Simulation summary

Experiment gives WO3 (P6/mmm) a band gap of 2.81 eV (nanostructure, UV-vis diffuse reflectance). hexagonal WO3 in P6/mmm was studied in revPBE, where its calculated band gap equals 0.56 eV. Within r2SCAN, Mg<sub>3</sub>ZnO<sub>4</sub> in Cmmm is found to have a calculated band gap of 3.91 eV. Within GW (G₀W₀@PBE), TaNbO<sub>5</sub> in Pm ([100] axis strained uniaxially by -1.5%) is found to have a calculated band gap of 2.93 eV. Experiment gives unstrained TiGa3 (tetragonal, I4/mmm) a band gap of 0 eV (a metal, no gap). D022-TiGa<sub>3</sub> in I4/mmm ([110] axis strained uniaxially by -2%) was studied in PBEsol, where its calculated band gap equals 0.00 eV.